CuTe2I (P21/c): calculated and measured properties

### Volume
| source | value | notes |
|---|---|---|
| r²SCAN+rVV10 | 31.35 Å³/atom | calculated |
| DFT-PBEsol | 30.27 Å³/atom | calculated |
| DFT-PBE | 35.3 Å³/atom | calculated |
| PBE+D3(BJ) | 29.48 Å³/atom | calculated |
| PET-OMAD-S (machine-learned potential) | 30.41 Å³/atom | calculated |
| HSE06+D3 | 28.89 Å³/atom | calculated |
| r²SCAN+D4 | 31.91 Å³/atom | calculated |
| r²SCAN+D3(BJ) | 31.37 Å³/atom | calculated |
| r²SCAN+D3 | 31.43 Å³/atom | calculated |
| experiment | 30.99 Å³/atom | diffraction |

### Band gap
| source | value | notes |
|---|---|---|
| hybrid DFT (HSE06) | 1.46 eV | calculated |
| DFT-PBE | 0.91 eV | calculated |
| r²SCAN+rVV10 | 0.88 eV | calculated |
| r²SCAN+D4 | 0.88 eV | calculated |
| PBE+D3(BJ) | 0.72 eV | calculated |
| PBEsol+D3(BJ) | 0.75 eV | calculated |
| r²SCAN+D3(BJ) | 0.90 eV | calculated |
| TPSS | 0.87 eV | calculated |
| RPBE | 0.81 eV | calculated |
| HSEsol | 1.42 eV | calculated |
| DFT (r2SCAN) | 0.90 eV | calculated |
| an optimally tuned hybrid with spin-orbit coupling | 1.45 eV | calculated |
| DFT (LDA) | 0.69 eV | calculated |
| DFT-PBEsol | 0.78 eV | calculated |
| experiment | 1.2 eV | optical gap, single crystal, 298 K, spectral reflectance |